Calculated properties

Compound	Space group	Functional	Atomic volume [A^3/atom]	lab value
Sn$_{3}$SeTe$_{2}$	C2/m, #12	r²SCAN	30.6	-
hcp Li	-	r²SCAN	21.1	volume 21.34 Å³/atom (78 K, diffraction)
AgCd	R-3m, #166	PET-OMat-S (machine-learned potential)	19.5	AgCd (Pm-3m): volume 18.46 Å³/atom (diffraction)
ordered TaTe$_{0.5}$SeS$_{0.5}$	P3m1, #156	PBE+D3(BJ)	21.5	-
AlP$_{3}$O$_{9}$	Cc, #9	GGA-PBE	12.2	AlP3O9 (P21/c): volume 13.98 Å³/atom (296 K, diffraction)
ordered Si$_{0.5}$Ge$_{0.5}$O$_{2}$	P6$_{3}$mc, #186	r²SCAN+D3(BJ)	18.6	-
delafossite AgInO2	R-3m	revPBE+D3(BJ)	15.0	volume 14.63 Å³/atom (diffraction)
Pt$_{2}$Ag$_{2}$MgPb	Imm2, #44	MACE-MPA-0 (machine-learned potential)	19.6	-
ordered In$_{0.5}$Ga$_{1.5}$O$_{3}$	R3, #146	GGA-PBE	10.8	-
ordered Ba$_{0.5}$Sr$_{0.5}$Zr$_{0.5}$Ti$_{0.5}$O$_{3}$	Pmmm, #47	rigid-ion Morse (force field)	13.5	-
Hf2CSi	Pmc21	GGA-PBEsol	13.9	-
MgCdTiSnO$_{6}$	R3, #146	GGA-PBEsol	11.6	-